DFT results

| crystal | space group | system | functional | remark | calculated band gap [eV] | experiment |
|---|---|---|---|---|---|---|
| SiAsS | P-1, no. 2 | +2.4% uniaxial strain along [100], other dimensions held | rVV10 | - | 0.98 | - |
| BaNb2O6 | C2/m, no. 12 | - | HISS+SOC | - | 5.87 | BaNb2O6 (C2221): band gap = 3.77 eV (powder, diffuse reflectance) |
| Co2PtPdSi2 | P4mm, no. 99 | +1.5% uniaxial strain along [110] | DFT (PBEsol) | - | 0.00 | - |
| Mg2TiZn6 | P6/mmm, no. 191 | - | vdW-DF | - | 0.00 | - |
| Rb3CdH5 | I4/mcm, no. 140 | - | HSE06 hybrid DFT | - | 4.18 | - |
| CaZnSi2N4 | I-4 | - | MS1 | - | 2.92 | - |
| CaCdGa3 | I-4m2, no. 119 | - | HSE12 | - | 0.00 | - |
| BiSbIn2O6 | Pmn21, no. 31 | +2% uniaxial strain along [001], other dimensions held | HSE06 hybrid DFT | - | 3.05 | - |
| GaAlB2N4 | R3m, no. 160 | at 5 GPa | HSE06 hybrid DFT | - | 3.99 | - |
| BiSbSTeSe | Cm | -1% biaxial strain in the (100) plane | HLE16 | - | 0.81 | - |
| V2Pt | Fmmm, no. 69 | - | DFT (PBEsol) | - | 0.00 | - |
| Ge5Si3 | Pm, no. 6 | +1.2% biaxial strain in the (001) plane | GFN1-xTB (tight binding) | - | 0.22 | - |
| RuNiAgAl2 | I4mm, no. 107 | - | HSE06 hybrid DFT | - | 0.00 | - |
| PbSi4C5 | Imm2 | - | AK13 | - | 1.38 | - |
| GaAl2BAs4 | P3m1, no. 156 | - | B3PW91 | - | 1.15 | - |
| ZnIn2SiO6 | R-3 | - | SCAN+rVV10 | - | 2.33 | - |
| monoclinic AlNbO4 | C2/m, no. 12 | - | PBE0+SOC | - | 5.89 | - |
| Mg6LaTi | P4/mmm, no. 123 | - | HSE06 hybrid DFT | not the ground state | 0.00 | - |
| PbSn4Te5 | R-3m, no. 166 | - | HISS | - | 0.46 | - |
| TaNb4 | I4/m | - | r²SCAN+SOC | - | 0.00 | - |
| TiNbV2N4 | P3m1, no. 156 | - | HSE06 hybrid DFT | - | 0.00 | - |
| MgAl2Se4 | R-3m, no. 166 | - | HSE06+D3(BJ) | - | 2.15 | - |
| In6PSb3As2 | C2, no. 5 | - | HSE06 hybrid DFT | - | 0.33 | - |
| Li5CuO4 | C2/m, no. 12 | - | HSE12s | - | 3.07 | - |
| epsilon-Cu3Sn | Pmmn | +4.5% shear strain between [010] and [100] | DFT-LDA | - | 0.00 | unstrained Cu3Sn (Cmcm): band gap = 0 eV (metallic, no gap) |
| zinc-blende BeSe | - | +2.25% shear strain between [001] and [110] | DFT-LDA | - | 3.72 | unstrained BeSe (adamantine, F-43m): band gap = 4.3 eV (300 K) |
| ZrPdAgSn | F-43m, no. 216 | - | r2SCAN meta-GGA | - | 0.00 | - |
| TaNbCo2Ge2 | P-4m2, no. 115 | - | OFR2 | - | 1.28 | - |
| rock-salt ScN | Fm-3m, no. 225 | - | TPSS | - | 0.00 | band gap = 0.9 eV |
| Ag2Al2Se3Te | C2, no. 5 | - | SCAN | - | 1.58 | - |
| Ba2ScTaO6 | P4/mmm, no. 123 | - | ωB97X | - | 9.51 | Ba2ScTaO6 (Fm-3m): band gap = 4.66 eV (powder, diffuse reflectance) |
| CoGeSi | P21/m, no. 11 | - | HISS | - | 0.00 | - |